Calculated properties

C substituting for N (next to 3 Hf) in Hf3Ge3N8 (R3) (6.25% C) was studied in HSE06@PBE (remark: doubtful), where its calculated widest gap near the Fermi level equals 1.513 eV, its net spin moment of the cell equals 1 μB and its largest spin moment on one atom equals 0.161 μB. Ge2BiSbTe2Se3 (#8) was studied in DFT-PBEsol, where its formation energy equals -0.18 eV/atom. The (11-20) surface plane of AlAg (#187) (10.4 Å film) was studied in DFT-PBE, where its mean distance to the nearest neighbour equals 2.720 Å, its distance between the film's outermost nuclei equals 8.637 Å and its shortest distance between two atoms equals 2.663 Å. The (111) surface plane of PbF2 (plumbous fluoride) (#225) (10.4 Å film) was studied in DFT (LDA), where its calculated band gap equals 4.09 eV. In the lab, bulk PbF2 (CaF2 type, Fm-3m) shows a band gap of 5.0 eV (approximate). Within DFT-PBEsol, the (100) surface plane of T′-lanthanum copper oxide (4.0 Å film) is found to have a density of states within about 0.2 eV of the Fermi level of 0.222 states/eV per atom. The (100) surface plane of Li2Ca (#139) (17.1 Å film) was studied in PW91, where its density of states within about 0.2 eV of the Fermi level equals 0.782 states/eV per atom. The (111) surface of LaIn3 (Pm-3m) (10.8 Å film) was studied in DFT-PBEsol, where its mean distance to the nearest neighbour equals 3.231 Å, its distance between the film's outermost nuclei equals 8.170 Å and its shortest distance between two atoms equals 3.141 Å. GeP (germanium monophosphide) (#12) was studied in MACE-MPA-0+D3(BJ) (machine-learned potential), where its volume equals 20.7 Å³/atom. In experiments on it, the volume is 20.75 Å³/atom (90 K, diffraction).